CaB3O4(OH)3·H2O (P21): calculated and measured properties

Volume: calculated: DFT-r2SCAN 8.17 Å³/atom | lab: 8.30 Å³/atom (diffraction)